{"formula": "GaAlPN", "sg": "Pmm2", "xc": "DFT (PBEsol)", "V/N [Å^3/atom]": 15.1}
{"formula": "orthorhombic SnTiPb2O6", "sg": "Pmm2, orthorhombic", "case": "+1% biaxial strain parallel to (100)", "xc": "DFT (PBEsol)", "calculated lowest direct band-gap energy E_dir [eV]": 2.064}
{"formula": "scheelite-type silver perrhenate", "xc": "mBJ", "calculated lowest direct band-gap energy E_dir [eV]": 2.811}
{"formula": "hexagonal AlGaIn2O6", "sg": "P-6m2, hexagonal", "xc": "DFT (PBEsol)", "static relative permittivity": 11.4}
{"formula": "tetragonal chromium monoboride", "xc": "r2SCAN meta-GGA", "a [Å]": 2.903, "c-axis lattice parameter [Å]": 15.60, "density [g/cm^3]": 6.346, "average distance from each atom to its closest neighbor [Å]": 1.959, "minimum distance from B to its nearest neighbors [Å]": 1.772, "longest B–neighbour distance in the first coordination sphere [Å]": 1.772, "observed": "a = 2.94, c = 15.72 Å (MoB type (low-temperature modification)), density = 6200 kg/m³, or 6.2 g/cm³ (tetragonal)"}
{"formula": "rhombohedral Cu3InO2", "sg": "R-3m, rhombohedral", "xc": "DFT-LDA", "V/N [Å^3/atom]": 14.8}
{"formula": "hexagonal Mg2Br3I", "sg": "P-6m2, hexagonal", "xc": "TPSS", "calculated lowest direct band-gap energy E_dir [eV]": 2.067}
{"formula": "trigonal NbMnAs2", "sg": "P-3m1, trigonal", "case": "under biaxial strain of +2% in the (0001) plane, other dimensions fixed", "xc": "DFT (PBE)", "remark": "doubtful: it relaxed to a cell whose proportions differ from the given one's by over 8%", "N(E) within ~0.2 eV of EF [states/eV per atom]": 0.508, "average Fermi velocity [10⁵ m/s]": 3.410, "near-EF spin polarization [%]": -35.18, "largest single-site spin moment (m_max) [Bohr magnetons]": 3.753, "E(ε) − E(0) [meV per atom]": 7.745, "average in-plane stress (tensile positive) [GPa]": 3.581}
{"formula": "cubic gadolinium hexaboride (GdB6)", "sg": "Pm-3m, cubic", "xc": "DFT (PBEsol)", "largest single-site spin moment (m_max) [Bohr magnetons]": 6.615, "observed": "ordered moment = 6.9 μB (for Gd, by neutron diffraction)"}
{"formula": "monoclinic NbTaK2O6", "sg": "Pm, monoclinic", "case": "-4.5% biaxial strain parallel to (001)", "xc": "DFT (PBEsol)", "V/N [Å^3/atom]": 13.3}
{"formula": "MoP", "sg": "P-6m2", "xc": "LAK", "basal-plane ρλ [10⁻¹⁶ Ω m²]": 13.47, "ρ0λ along c [10⁻¹⁶ Ω m²]": 9.290}
{"formula": "monoclinic Ge8Si7C", "sg": "Cm, monoclinic", "case": "under 2 GPa", "xc": "DFT-LDA", "longest Ge–neighbour distance in the first coordination sphere [Å]": 2.436, "volume change [%]": -2.084}
{"formula": "Ge2BiSbTe5", "sg": "R3m", "case": "-0.5% biaxial strain in the (0001) plane", "xc": "rev-vdW-DF2", "V/N [Å^3/atom]": 31.0}
{"formula": "trigonal PtSn2S5Se", "sg": "P3m1, trigonal", "case": "+1% [0001] uniaxial strain, lateral dimensions fixed", "xc": "PBE+D3(BJ)", "remark": "doubtful", "hole effective mass mh* harmonically averaged over directions [m0]": 1.199}
{"formula": "orthorhombic FeMoB", "sg": "Fmmm, orthorhombic", "xc": "DFT (PBEsol)", "N(E) within ~0.4 eV of EF [states/eV per atom]": 0.704, "largest single-site spin moment (m_max) [Bohr magnetons]": 1.898}
{"formula": "trigonal Sn4In2CuAu", "sg": "P-3m1, trigonal", "case": "-0.8% biaxial strain parallel to (10-10)", "xc": "DFT (PBEsol)", "N(E) within ~0.2 eV of EF [states/eV per atom]": 0.364, "E(ε) − E(0) [meV per atom]": 0.590, "average in-plane stress (tensile positive) [GPa]": -0.529}
{"formula": "Hf3ZrO8", "sg": "C2/m", "case": "-2% biaxial strain in the (001) plane", "xc": "r2SCANh", "calculated lowest direct band-gap energy E_dir [eV]": 5.366}
{"formula": "cubic HfZrPb2O6", "sg": "Fm-3m, cubic", "xc": "SevenNet-0 (machine-learned potential)", "V/N [Å^3/atom]": 14.6}
{"formula": "β1-AlCu3", "sg": "Fm-3m, cubic", "xc": "DFT (PBE)", "remark": "doubtful", "incompressibility [GPa]": 131}
{"formula": "orthorhombic magnesium silicon nitride", "case": "under biaxial strain of +1.6% in the (001) plane, other dimensions fixed", "xc": "mBJ", "calculated band-gap energy [eV]": 5.02, "observed": "unstrained MgSiN2 (Pna21): band gap = 5.6 eV (X-ray emission and absorption)"}
{"formula": "orthorhombic Ga4InAs5", "sg": "Imm2, orthorhombic", "case": "+1% biaxial strain parallel to (001)", "xc": "DFT (PBE)", "longest In–neighbour distance in the first coordination sphere [Å]": 2.671, "strain perpendicular to the (001) plane [%]": -0.912}
{"formula": "chalcopyrite GaInP2", "case": "+3% biaxial strain parallel to (001)", "xc": "DFT (PBEsol)", "V/N [Å^3/atom]": 23.2}
{"formula": "monoclinic Ga5BP6", "sg": "Cm, monoclinic", "xc": "PET-MAD-S 1.6 (machine-learned potential)", "softest optical mode frequency at q = 0 (negative if unstable) [1/cm]": 91.32}
{"formula": "Fe2RhCo", "sg": "Cmmm", "case": "+1% biaxial strain in the (100) plane", "xc": "MACE-MPA-0 (machine-learned potential)", "V/N [Å^3/atom]": 12.8}
{"formula": "orthorhombic Cu2CsBr3", "sg": "Cmcm, orthorhombic", "xc": "HSE03", "calculated lowest direct band-gap energy E_dir [eV]": 3.188, "observed": "optical gap = 3.89 eV (powder, photoluminescence excitation peak at room temperature)"}
{"formula": "orthorhombic AlB7N8", "sg": "Pmm2, orthorhombic", "xc": "rev-vdW-DF2", "remark": "doubtful", "hole effective mass mh* harmonically averaged over directions [m0]": 1.264}
{"formula": "zinc-blende hafnium carbide", "sg": "F-43m, cubic", "xc": "DFT (PBEsol)", "density [g/cm^3]": 10.15, "average distance from each atom to its closest neighbor [Å]": 2.163, "a [Å]": 4.996, "⟨d⟩ from the Hf site to its 4 NNs [Å]": 2.163, "observed": "HfC (Fm-3m): density = 12.2 g/cm³ (ceramic, bulk density)"}
{"formula": "tetragonal CrMg2O4", "sg": "I4/mmm, tetragonal", "xc": "DFT (PBE)", "magnetic moment per atom [μB per atom]": 0.28}
{"formula": "rhombohedral sodium tetrafluoroantimonate (NaSbF4)", "sg": "R-3m, rhombohedral", "xc": "DFT-LDA", "remark": "doubtful", "electron effective mass [m0]": 1.47}
{"formula": "GeBi3SbTe7", "sg": "P3m1", "case": "+1.5% biaxial strain in the (0001) plane", "xc": "LDA (VWN)", "calculated band-gap energy [eV]": 0.22}
{"formula": "tetragonal GeGaSbS4", "sg": "I-4m2, tetragonal", "xc": "DFT (PBE)", "enthalpy of formation [eV per atom]": -0.22}
{"formula": "LaLuY2O6", "sg": "Pm", "case": "-3% uniaxial strain along [010], other dimensions held", "xc": "r2SCAN meta-GGA", "remark": "doubtful", "hole effective mass mh* harmonically averaged over directions [m0]": 1.163}